1. Ba4Ti4O11 [P4/mmm]: r2SCAN meta-GGA density 5.91 g/cm³, formation energy with respect to competing phases 26 meV atom⁻¹, E_coh per atom 6.34 eV per atom, N(EF) 0.28 per eV per atom
2. pyrochlore Gd2Sn2O7: two-component LDA positron bulk lifetime τb 153.1 ps
3. SrLaGa4 [P6/mmm]: r2SCAN meta-GGA density 5.64 g/cm³, formation energy with respect to competing phases -7 meV atom⁻¹, E_coh per atom 3.56 eV per atom, N(EF) 0.27 per eV per atom
4. CeRh2GeSi [I4mm]: r2SCAN meta-GGA density 8.46 g/cm³, formation energy with respect to competing phases -4 meV atom⁻¹, E_coh per atom 5.71 eV per atom, N(EF) 0.65 per eV per atom
5. Dy2ThRu [Pnma], (010) surface: the study of adsorption in HSE06+D4 (starting from r2SCAN's structures) H adsorption energy (HSE06+D4) -1.27 eV, N adsorption energy (HSE06+D4) -2.83 eV, HSE06+D4 adsorption energy difference (H minus N) 1.56 eV
6. rhombohedral YOF [R-3m]: r2SCAN meta-GGA density 5.23 g/cm³, formation energy with respect to competing phases -28 meV atom⁻¹, E_coh per atom 6.82 eV per atom; vs experimental value: density = 5.23 g/cm³ (rhombohedral, powder, X-ray density, X-ray diffraction)
7. bismutocolumbite (BiNbO4): DD-RSH-CAM with spin-orbit coupling theoretical E_gap 4.8 eV; vs experimental value: band gap = 3.08 eV (powder, diffuse reflectance)
8. HfTeSe [P21/m]: r2SCAN+rVV10 density 7.44 g/cm³, formation energy with respect to competing phases 10 meV atom⁻¹, E_coh per atom 5.22 eV per atom, N(EF) 0.02 per eV per atom
9. TaNi6Al [P63/mmc], Ga at an interstitial site: r2SCAN meta-GGA partial atomic volume of a single added Ga atom 22.2 Å^3, change in the cell's net magnetic moment due to a single gallium interstitial 0.00 μ_B
10. CoNi7Si8 [P-1], isolated As solute atom: r2SCAN meta-GGA ΔH_sol(As) 0.35 eV, enthalpy of solution of As at saturation 0.52 eV, misfit volume of As 3.5 Å^3
11. (310)-oriented Sc5Cu2 surface [C2/c]: r2SCAN meta-GGA workfunction 3.5 eV
12. Zr2PSe2 [P63mc], (0001) surface: r2SCAN+rVV10 surface formation energy 0.2 J/m^2
13. BaCuSn3 [Cmmm]: r2SCAN meta-GGA magnetization M 0.0 μ_B/atom
14. Hf2Zr3N4 [P-3m1], (10-14) surface: r2SCAN meta-GGA workfunction 2.5 eV
15. (201)-oriented SrPd2Tl2 surface [Pnma]: r2SCAN meta-GGA surface formation energy 0.7 J/m^2
16. (10-1)-oriented NiPdSb6 surface [C2/m], spin-restricted: r2SCAN+rVV10 workfunction 4.7 eV
17. ZrIn [P4/mmm]: r2SCAN meta-GGA (remark: −0.44 eV on another face) meta-GGA (r2SCAN) adsorption energy for *H -0.78 eV
18. Cu2In2TeS3 [C2], interstitial O: the study of a defect (r2SCAN, against HSE06's band edges) defect formation energy (DFE) with EF at the center of the band gap, under defect-favoring growth conditions 1.76 eV, energy to form the interstitial from its elemental reservoir at a mid-gap Fermi level -0.47 eV
19. HgSn3SbP [Imm2]: r2SCAN+rVV10 magnetization M 0.0 μ_B/atom
20. Lu4AsS3 [I4/mmm]: r2SCAN+rVV10 magnetization M 0.0 μ_B/atom
21. Bi6MoO12 [P1]: HSE06 hybrid DFT theoretical E_gap 2.7 eV
22. orthorhombic ZnSnN2 [Pna21]: the study of doping limits (r2SCAN, against HSE06's band edges) p-type Fermi-level pinning energy above the valence-band maximum 0.90 eV, depth of the n-type pinning level below the bottom of the conduction band -0.98 eV, larger of the doping-limit offsets EC − E_lim(n) and E_lim(p) − EV 0.90 eV
23. Y2Mo3Si4 [P21/c]: DFT-LDA V/N 16 Å^3/atom
24. hexagonal InGaO3: r2SCAN meta-GGA bulk modulus K 198 GPa
25. Pt4AuZn [Cmmm]: r2SCAN meta-GGA magnetization M 0.0 μ_B/atom
26. MnGe [P213]: r2SCAN meta-GGA maximum atomic magnetic moment μ_max 3.19 μ_B, magnetic polarization J 0.00 T, absolute spin polarisation at the Fermi level 0.00 %, energy gain of the FM state over the most stable alternative spin configuration -19 meV per magnetic atom; vs experimental value: ordered moment = 1.83 μB (B20 cubic, for Mn, 10 K, neutron powder diffraction), saturation moment per atom = 0.95 μB (B20, in a saturating field, 5 K, approximate; field-induced technical saturation above about 13 T, helimagnet, magnetization curves)
27. CuAl5Se8 [F-43m]: r2SCAN meta-GGA density 4.70 g/cm³, formation energy with respect to competing phases 30 meV atom⁻¹, E_coh per atom 3.91 eV per atom
28. Sc4GeTe3 [Pm-3m]: r2SCAN+rVV10 shear modulus of elasticity 44 GPa, E 111 GPa
29. Sc2Hf2N3 [C2/m]: r2SCAN meta-GGA V/N 13 Å^3/atom
30. ZrFe15P64 [C2]: r2SCAN meta-GGA magnetization M 0.0 μ_B/atom
31. ThFeAsN [P4/nmm]: r2SCAN meta-GGA formation enthalpy -1.3 eV per atom
32. C4N5S3 [P21/c]: DD-RSH-CAM theoretical E_gap 0.9 eV